Calculated properties

CaWO4 in I41/a, Bi substituting for Ca, 12.5% Bi by HSE06 → computed largest eigenvalue gap in the neighborhood of the Fermi level 4.432 eV, computed ε(lowest unoccupied) − ε(highest occupied) 0.000 eV, net spin magnetization integrated over the cell 1 μ_B, maximum spin magnetic moment on a single atom 0.180 μ_B
rhombohedral RbK2Cu3As2 in R-3m by mBEEF → computed largest eigenvalue gap in the neighborhood of the Fermi level 1.550 eV, computed ε(lowest unoccupied) − ε(highest occupied) 1.550 eV
hexagonal Ga4Se3S in P-6m2, point defect Ga_Se (q = 0) (site 3 of 3), 48-atom host supercell by r2SCAN+D3(BJ)-ATM (remark: doubtful: the moment doesn't fit the electron count, so bands are partly filled on this k-mesh) → computed largest eigenvalue gap in the neighborhood of the Fermi level 0.678 eV, computed ε(lowest unoccupied) − ε(highest occupied) 0.000 eV
monoclinic Cd3HgS4 in Pm, point defect Ga_Hg, substituted fraction x = 1/4 by HSE06 → computed largest eigenvalue gap in the neighborhood of the Fermi level 1.653 eV, computed ε(lowest unoccupied) − ε(highest occupied) 0.000 eV
orthorhombic SiS2 in Ibam, point defect Ir_Si, substituted fraction x = 1/16 by rVV10 → computed largest eigenvalue gap in the neighborhood of the Fermi level 0.835 eV, computed ε(lowest unoccupied) − ε(highest occupied) 0.383 eV
monoclinic CaTiGeO5 in C2/c, point defect Bi_Ge, substituted fraction x = 1/4 by r²SCAN → computed largest eigenvalue gap in the neighborhood of the Fermi level 1.306 eV, computed ε(lowest unoccupied) − ε(highest occupied) 0.462 eV
monoclinic Cs2TlSb in P21/m, point defect In_Tl, x_In = 25% by mTASK → computed largest eigenvalue gap in the neighborhood of the Fermi level 1.226 eV, computed ε(lowest unoccupied) − ε(highest occupied) 1.226 eV
trigonal HfSn3S3Se5 in P3m1 by mTASK → computed largest eigenvalue gap in the neighborhood of the Fermi level 1.239 eV, computed ε(lowest unoccupied) − ε(highest occupied) 1.239 eV
tetragonal Cs3RbTe2 in P-4m2, point defect Se_Te, substituted fraction x = 1/8 by HSE06 → computed largest eigenvalue gap in the neighborhood of the Fermi level 2.504 eV, computed ε(lowest unoccupied) − ε(highest occupied) 2.504 eV
monoclinic CaGa4O7 in C2/c by DD-PBE0 → computed largest eigenvalue gap in the neighborhood of the Fermi level 5.867 eV, computed ε(lowest unoccupied) − ε(highest occupied) 5.867 eV
rhombohedral ZnSe in R3m, point defect V_Se (q = 0) (site 2 of 4), 32-atom host supercell by HSE06 → computed largest eigenvalue gap in the neighborhood of the Fermi level 2.145 eV, computed ε(lowest unoccupied) − ε(highest occupied) 2.145 eV; vs experiment: undoped ZnSe (F-43m): band gap = 2.58 eV (298 K, direct)
triclinic Mg7CoGe6O21 in P-1, closely spaced dopants by PBEsol → computed largest eigenvalue gap in the neighborhood of the Fermi level 1.258 eV, computed ε(lowest unoccupied) − ε(highest occupied) 0.212 eV
monoclinic CaLa2RuO6 in P21/c, point defect Sn_Ca, substituted fraction x = 1/4 by HSE06 → computed largest eigenvalue gap in the neighborhood of the Fermi level 1.506 eV, computed ε(lowest unoccupied) − ε(highest occupied) 1.506 eV, net spin magnetization integrated over the cell 6 μ_B, maximum spin magnetic moment on a single atom 1.565 μ_B
SnGe6Si in I-4, B substituting for Ge (site 3 of 3), 1 in 24 by HSE06 → computed largest eigenvalue gap in the neighborhood of the Fermi level 0.710 eV, computed ε(lowest unoccupied) − ε(highest occupied) 0.000 eV
monoclinic Pb4SSeTe2 in P2/m, point defect Se_S (q = 0), 32-atom host supercell by M08-HX → computed largest eigenvalue gap in the neighborhood of the Fermi level 3.294 eV, computed ε(lowest unoccupied) − ε(highest occupied) 3.294 eV
tetragonal ADA (H6AsNO4) by HSE06 → computed largest eigenvalue gap in the neighborhood of the Fermi level 6.332 eV, computed ε(lowest unoccupied) − ε(highest occupied) 6.332 eV
ilmenite LiNbO3, point defect Ir_Nb, substituted fraction x = 1/8 by r2SCAN0 (remark: doubtful) → computed largest eigenvalue gap in the neighborhood of the Fermi level 2.709 eV; vs experiment: undoped LiNbO3 (R3c): optical gap = 3.8 eV (single crystal, approximate, absorption edge at 330 nm)
zircon-type LuVO4, point defect Na_Lu, substituted fraction x = 1/6 by HSE06 → computed largest eigenvalue gap in the neighborhood of the Fermi level 3.414 eV, computed ε(lowest unoccupied) − ε(highest occupied) 0.360 eV, net spin magnetization integrated over the cell 2 μ_B, maximum spin magnetic moment on a single atom 0.430 μ_B; vs experiment: undoped LuVO4 (I41/amd): band gap = 3.76 eV (optical absorption)
anatase TiO2 in I41/amd, Pd substituting for Ti, 10% Pd by evGW0@r2SCAN → computed largest eigenvalue gap in the neighborhood of the Fermi level 3.464 eV, computed ε(lowest unoccupied) − ε(highest occupied) 3.464 eV; vs experiment: undoped TiO2 (anatase, I41/amd): band gap = 3.3 eV (approximate value)
MgSnGe2O7 in C2, S substituting for O (site 3 of 4), 4.76% S by HSE06 → computed largest eigenvalue gap in the neighborhood of the Fermi level 3.375 eV, computed ε(lowest unoccupied) − ε(highest occupied) 3.375 eV
1T-SnS2, point defect Co_Sn, substituted fraction x = 1/9 by HSE06 → computed largest eigenvalue gap in the neighborhood of the Fermi level 1.775 eV, computed ε(lowest unoccupied) − ε(highest occupied) 0.000 eV; vs experiment: undoped SnS2 (2H polytype, hexagonal layered, P-3m1): band gap = 2.48 eV (single crystal, 0 K, FTIR optical absorption)
tetragonal LiAgCl2 in P-4m2, point defect Te_Cl, substituted fraction x = 1/16 by PBEsol → computed largest eigenvalue gap in the neighborhood of the Fermi level 1.403 eV, computed ε(lowest unoccupied) − ε(highest occupied) 0.000 eV
Sr2GeO4 in Ama2, S substituting for O (site 1 of 3), 1 in 24 by HSE06 (remark: doubtful: the cells may differ in a second way, such as a distortion that only some of them made, so their differences needn't come from the stated change) → computed largest eigenvalue gap in the neighborhood of the Fermi level 4.664 eV, computed ε(lowest unoccupied) − ε(highest occupied) 4.664 eV
Cu2HgSnTe4 in I-42m by HSE06 → computed largest eigenvalue gap in the neighborhood of the Fermi level 0.500 eV, computed ε(lowest unoccupied) − ε(highest occupied) 0.500 eV
chalcopyrite CuGaS2, point defect Zr_Cu, substituted fraction x = 1/8 by DD-RSH-CAM → computed largest eigenvalue gap in the neighborhood of the Fermi level 1.847 eV, computed ε(lowest unoccupied) − ε(highest occupied) 0.000 eV, maximum spin magnetic moment on a single atom 0.608 μ_B; vs experiment: undoped CuGaS2 (chalcopyrite, I-42d): band gap = 2.4 eV (300 K)
rhombohedral BaB2PbO6 in R-3, point defect P_O, substituted fraction x = 1/24 by r²SCAN → computed largest eigenvalue gap in the neighborhood of the Fermi level 1.717 eV, computed ε(lowest unoccupied) − ε(highest occupied) 1.717 eV
orthorhombic AgNCO in Cmcm, point defect Na_Ag, x_Na = 8.33% by mTASK → computed largest eigenvalue gap in the neighborhood of the Fermi level 3.310 eV, computed ε(lowest unoccupied) − ε(highest occupied) 3.310 eV; vs experiment: undoped AgNCO (Cmcm): optical gap = 4.0 eV (optical)
cubic double perovskite Sr2AlNbO6, point defect Sn_Nb, substituted fraction x = 1/4 by LC-ωPBE (remark: doubtful: the k-mesh, or the interpolation on it, may be too coarse) → computed largest eigenvalue gap in the neighborhood of the Fermi level 7.138 eV, net spin magnetization integrated over the cell 0.500 μ_B
monoclinic Cd3ZnSSe3 in Pm by AK13 → computed largest eigenvalue gap in the neighborhood of the Fermi level 2.106 eV, computed ε(lowest unoccupied) − ε(highest occupied) 2.106 eV
Mg3MoN4 in Pmn21, Ga substituting for Mg (site 1 of 2), 1 in 12 by mBJ (remark: doubtful: the run may have ended in a false, metastable or unconverged electronic or spin state) → computed largest eigenvalue gap in the neighborhood of the Fermi level 3.498 eV, computed ε(lowest unoccupied) − ε(highest occupied) 0.000 eV
tetragonal Ga2Te3 in I41md, point defect Ti_Ga, substituted fraction x = 1/12 by HSE06 (remark: doubtful) → computed largest eigenvalue gap in the neighborhood of the Fermi level 1.587 eV, computed ε(lowest unoccupied) − ε(highest occupied) 1.587 eV; vs experiment: undoped Ga2Te3 (sphalerite, F-43m): band gap = 1.35 eV (298 K)
Mg2MnO3 in C2/m, In substituting for Mg, 1 in 8 by HSE06 (remark: doubtful: the moment doesn't fit the electron count, so bands are partly filled on this k-mesh) → computed largest eigenvalue gap in the neighborhood of the Fermi level 2.404 eV, computed ε(lowest unoccupied) − ε(highest occupied) 0.000 eV, net spin magnetization integrated over the cell 0.666 μ_B, maximum spin magnetic moment on a single atom 4.557 μ_B